WO2ClF [Cc] / r2SCAN+D4 / calculated band gap 2.87 eV
ordered SrHf0.75Ti0.25O3 [P-1] / DD-RSH-CAM with spin-orbit coupling / calculated band gap 5.70 eV
Ba4SiAs4 [P-43n] / HSE06 / calculated band gap 1.60 eV
scheelite-type barium molybdate [I41/a] / an optimally tuned hybrid with spin-orbit coupling / calculated band gap 6.62 eV; vs observed: optical gap 4.43 eV (at an unstated temperature, by optical absorption, on a single crystal)
SrYScTe4 [Pnma] / r2SCAN / calculated band gap 0.94 eV
B2C18O4F12 [P21/c] / HSE06 / calculated band gap 1.82 eV
Te3SeO8 [P-1] / HSE06 / calculated band gap 3.95 eV
Sr3AlSbO7 [I4mm] / HSE06 / calculated band gap 2.86 eV
AgAlSnTe4 [I-4] / HSE06+D3 / calculated band gap 1.05 eV
LaCu5Sn [P63/mmc] / r2SCAN / calculated band gap 0.00 eV
Rb2CuTaTe4 [Fddd] / HSE06 / calculated band gap 1.54 eV
YIn24Al7N32 [P1] / r2SCANh / calculated band gap 1.43 eV